DFT results

Task: estimate the LDA result for Ca2SeTe (R3m).
Answer: volume 37 Å^3/atom

Task: estimate the PET-OMAD-S (machine-learned potential) result for ZnSnAl4O8 (C2/m, monoclinic).
Answer: volume 11 Å^3/atom

Q: What does MS2 give for FeMo2 (P-3m1, trigonal) (P-3m1 ordering, 50% unlike pairs)?
A: The volume is 14 Å^3/atom.

Q: What does SevenNet-l3i5 (machine-learned potential) give for AuNiSn2 (P3m1)?
A: The volume is 20 Å^3/atom.

Task: estimate the r2SCAN result for Cu3N (tricopper nitride) (Pm-3m, cubic) (-3.6% [001] uniaxial strain).
Answer: volume 13 Å^3/atom
In the lab, unstrained Cu3N (Pm-3m) shows a volume of 13.87 Å³/atom (diffraction).

Task: estimate the LDA result for bcc metallic silver.
Answer: volume 16 Å^3/atom
Experimentally, Ag (Fm-3m) has a volume of 16.87 Å³/atom (diffraction).

Q: What does r2SCAN give for NbCr2CN2 (P3m1, trigonal)?
A: The volume is 9 Å^3/atom.

Task: estimate the MACE-MPA-0 (machine-learned potential) result for LaCeH6 (R-3m, rhombohedral) ((11-20) biaxial strain, ε = +1.5%).
Answer: volume 11 Å^3/atom

Task: estimate the PBEsol result for FeCr2S4 (iron thiochromite) (Fd-3m, cubic) (+1.2% [110] uniaxial strain).
Answer: volume 16 Å^3/atom
As measured, unstrained FeCr2S4 (Fd-3m) has a volume of 17.83 Å³/atom (diffraction).

Q: What does PET-MAD-S 1.6 (machine-learned potential) give for Al3N2Sb (P3m1, trigonal)?
A: The volume is 16 Å^3/atom.

Q: What does r2SCAN give for NiAuSn8 (C222, orthorhombic) ((001) biaxial strain, ε = +3%)?
A: The volume is 25 Å^3/atom.

Task: estimate the EAM (force field) result for Ta3Mo5 (Pmmm) (+3% biaxial strain in the (010) plane).
Answer: volume 17 Å^3/atom

Task: estimate the PBE result for NbWSi4 (C2/m, monoclinic) (-1.5% [010] uniaxial strain).
Answer: volume 14 Å^3/atom

Task: estimate the PET-OMat-S (machine-learned potential) result for VRu2NbO8 (Pm, monoclinic).
Answer: volume 11 Å^3/atom

Q: What does PBEsol give for V3Mn3Sn2 (Amm2, orthorhombic) ((001) biaxial strain, ε = +1.6%)?
A: The volume is 14 Å^3/atom.

Q: What does PET-OMAD-S+D3(BJ) (machine-learned potential) give for ordered BiTe0.5Se0.5 (P3m1, trigonal) (+1.5% [11-20] uniaxial strain)?
A: The volume is 30 Å^3/atom.

Q: What does PBE give for BaSrHf2O6 (P4/mmm)?
A: The volume is 14 Å^3/atom.

Task: estimate the PBE result for Sr2MgReO6 (Fm-3m, cubic).
Answer: volume 13 Å^3/atom
When Sr2MgReO6 (I4/mmm) is measured, the volume is 12.30 Å³/atom (diffraction).

Q: What does PET-OMat-S+D3(BJ) (machine-learned potential) give for ordered In0.25Ga0.75Te (P3m1, trigonal)?
A: The volume is 31 Å^3/atom.

Q: What does PET-OMat-S+D3(BJ) (machine-learned potential) give for HfSiC2 (P3m1)?
A: The volume is 13 Å^3/atom.

Q: What does r2SCAN give for NiS (nickel sulphide) (F-43m, cubic)?
A: The volume is 16 Å^3/atom.
In experiments on NiS (R3m), the volume is 14.02 Å³/atom (diffraction).

Q: What does PBEsol give for orthorhombic chromium monoboride?
A: The volume is 8 Å^3/atom.
Experiment gives CrB (Cmcm) a volume of 8.50 Å³/atom (diffraction).

Q: What does WC give for SnGe2N4 (R3m)?
A: The volume is 11 Å^3/atom.

Task: estimate the PBE result for LiMn2Te4 (Fd-3m, cubic) (AFM, alternating (001) planes).
Answer: volume 27 Å^3/atom